{"formula": "In3GaSc2N6", "sg": "Cm", "case": "-1% biaxial strain in the (100) plane", "xc": "DFT (PBEsol)", "volume per atom [Å3/atom]": 12}
{"formula": "ReNbS2Se2", "sg": "R3m", "xc": "PBE+D3(BJ)", "remark": "doubtful: the average over energy may be far from the value at the Fermi level itself, and can even change the other way", "average DOS within approximately ±0.2 eV of the Fermi level [states/eV per atom]": 0.665}
{"formula": "Hg2SeTe", "sg": "R3m", "xc": "DFT (PBEsol)", "volume per atom [Å3/atom]": 33}
{"formula": "B31 nickel monosilicide", "case": "-2% biaxial strain in the (010) plane", "xc": "DFT (PBEsol)", "lattice parameter along the a axis [Å]": 4.980, "cell length b [Å]": 3.456, "c lattice constant [Å]": 5.396, "density [g cm⁻³]": 6.206, "average distance from each atom to its closest neighbor [Å]": 2.257, "shortest Ni nearest-neighbour distance [Å]": 2.257, "observed": "NiSi (orthorhombic Pnma): a = 5.178, b = 3.331 Å (Pnma setting, powder XRD, on the paper's own axes); unstrained NiSi (B31 (MnP type), Pnma): density = 5.86 g/cm³"}
{"formula": "BaLu2Zr", "sg": "P-6m2", "xc": "DFT (PBE)", "average DOS within approximately ±0.2 eV of the Fermi level [states/eV per atom]": 1.174, "avg. Fermi velocity vF [10⁵ m/s]": 2.588}
{"formula": "SnSc2PtO6", "sg": "P-6m2", "xc": "MACE-MPA-0 (machine-learned potential)", "c11 [GPa]": 158.0, "c12 [GPa]": 248.8, "c13 [GPa]": 104.0, "c33 [GPa]": 174.3, "c44 [GPa]": 24.24}
{"formula": "SnGe2SiO8", "sg": "C2/m", "case": "-0.5% biaxial strain in the (001) plane", "xc": "rigid-ion Morse (force field)", "energy relative to the unstrained structure [meV atom⁻¹]": 0.750, "mean in-plane stress σ∥ (positive = tensile) [GPa]": -2.482}
{"formula": "WNbS3Se", "sg": "P3m1", "xc": "PBE+D3(BJ)", "D(EF) [states/eV per atom]": 0.450}
{"formula": "manganese telluride", "sg": "P63/mmc", "xc": "DFT-LDA", "formation enthalpy [eV atom⁻¹]": 0.0, "observed": "formation enthalpy = -26.6 kcal/mol (298 K, calorimetry)"}
{"formula": "Cu6RhIr", "sg": "P-6m2", "case": "+2.4% biaxial strain in the (0001) plane", "xc": "DFT (PBEsol)", "lattice parameter along the a axis [Å]": 5.290, "c lattice constant [Å]": 4.104, "density [g cm⁻³]": 11.29, "average distance from each atom to its closest neighbor [Å]": 2.552, "shortest Cu nearest-neighbour distance [Å]": 2.546, "maximum distance from Cu to its first-shell neighbors [Å]": 2.690}
{"formula": "Nb2Ti2ZrN5", "sg": "R3m", "case": "+4.5% shear strain between [0001] and [1-100]", "xc": "DFT (PBEsol)", "average DOS within approximately ±0.2 eV of the Fermi level [states/eV per atom]": 0.406}
{"formula": "LiCrAsCl", "sg": "P3m1", "xc": "MACE-MPA-0 (machine-learned potential)", "c44 [GPa]": 16.58, "ν (Hill average)": 0.303, "isotropic aggregate VP [km s⁻¹]": 4.119, "aggregate shear-wave velocity VS [km s⁻¹]": 2.191, "Debye temperature from elastic constants [K]": 276.7}